Formula, Symmetry, Case, Method, Computed direct gap Eg^dir [eV], observed
CeWO₄Cl, "Pc, #7", at the r2SCAN+U geometry, PBE0, 3.68, -
zircon-type YAsO4, I41/amd, -, B3LYP, 6.22, -
Ag2CrO4, Pnma, -, BEEF-vdW, 1.60, -
B1 YN, -, at the r2SCAN geometry, LAK, 1.19, "smallest direct gap = 1.45 eV (powder, optical absorption edge)"
tetragonal TlS, "I4/mcm, #140", structure from r2SCAN with the rVV10 vdW correction, QSGW, 2.21, "TlS (TlS II, α-NaFeO2 type, R-3m): optical gap = 1.0 eV (298 K, metastable high-pressure phase, measured at ambient pressure; approximate, ±0.1 eV, optical absorption)"
olivine-type BeAl₂O₄, -, at the r2SCAN geometry, G0W0@r²SCAN, 10.03, band gap = 9.0 eV (approximate value)
Bi₂ZnB₂O₇, "Pba2, #32", at the r2SCAN geometry, LC-ωPBE, 8.94, -
K2CuGa3Se6, C2/c, -, vdW-DF2, 0.64, -